PET-OMAD-S (machine-learned potential) run on tetragonal SiSe₂ (I4̄2d, tetragonal) finished: volume = 25.4 Å³ per atom; vs experimental value: SiSe2 (Ibam): volume 28.28 Å³/atom (diffraction)
DFT-r2SCAN run on tetragonal AlCuO₂ (I4̄2d, tetragonal) finished: volume = 10.9 Å³ per atom; vs experimental value: AlCuO2 (R-3m): volume 10.04 Å³/atom (diffraction)
DFT-HSE06 run on rhombohedral CdMg₃Se₂Te₂ (R3m, rhombohedral) finished: volume = 30.5 Å³ per atom
PET-MAD-S 1.6 (machine-learned potential) run on wurtzite GaP (P6₃mc, hexagonal), -0.75% biaxial strain in the (11-20) plane finished: volume = 20.0 Å³ per atom; vs experimental value: unstrained GaP (F-43m): volume 20.24 Å³/atom (diffraction)
DFT-PBEsol run on rhombohedral Zn₃CdMgSe₅ (R3m, rhombohedral) finished: volume = 24.2 Å³ per atom
MACE-MPA-0 (machine-learned potential) run on orthorhombic MgHgCd₂Se₄ (Pmm2, orthorhombic) finished: volume = 29.7 Å³ per atom
DFT-r2SCAN run on tetragonal Al₂PAs (P4̄m2, tetragonal), -2.4% uniaxial strain along [001] finished: volume = 21.5 Å³ per atom
vdW-DF3-opt2 run on chalcopyrite ZnSiAs₂, at 2 GPa finished: volume = 21.3 Å³ per atom
DFT-r2SCAN run on Ga2Al3N5 (I4/mmm), at 4 GPa finished: volume = 8.6 Å³ per atom
PET-MAD-S 1.6 (machine-learned potential) run on Nb5Ga (P2/m) finished: volume = 17.6 Å³ per atom
DFT-PBEsol run on monoclinic Ni₂Pt₂W (C2/m, monoclinic) finished: volume = 13.2 Å³ per atom
DFT-HSE06 run on monoclinic Tl₄LiBr₃I₂ (C2/m, monoclinic) finished: volume = 39.1 Å³ per atom
DFT-HSE06 run on trigonal Bi₂AuNi (P3̄m1, trigonal) finished: volume = 22.3 Å³ per atom
TM run on cubic RhAsS (P2₁3, cubic) finished: volume = 16.1 Å³ per atom
DFT-PBEsol run on cubic Al₄CaSrO₈ (F4̄3m, cubic) finished: volume = 11.2 Å³ per atom
HISS run on monoclinic WMo₂Ti₃B₆ (C2, monoclinic) finished: volume = 10.0 Å³ per atom
BEEF-vdW run on monoclinic KSbS₂ (C2/c, monoclinic) finished: volume = 31.5 Å³ per atom
DFT-r2SCAN run on tetragonal AlTi₂W (P4₂/mmc, tetragonal) finished: volume = 15.9 Å³ per atom
PET-OMAD-S (machine-learned potential) run on hexagonal NaBrF₂ (P6₃/mmc, hexagonal) finished: volume = 18.2 Å³ per atom
DFT-r2SCAN run on tetragonal Zn₂AuCaSi (I4mm, tetragonal), -3.6% uniaxial strain along [100] finished: volume = 18.3 Å³ per atom
DFT-HSE06 run on SiSn (P63mc) finished: volume = 27.1 Å³ per atom
WC run on orthorhombic ZnNa₂SiS₂Se₂ (Fmm2, orthorhombic), +1.2% biaxial strain in the (010) plane finished: volume = 24.5 Å³ per atom
MS-B86bl run on tetragonal Cu₃YCa₂ (P4/mmm, tetragonal) finished: volume = 22.5 Å³ per atom
mBEEF run on HfZrSi4C6 (Cm) finished: volume = 12.0 Å³ per atom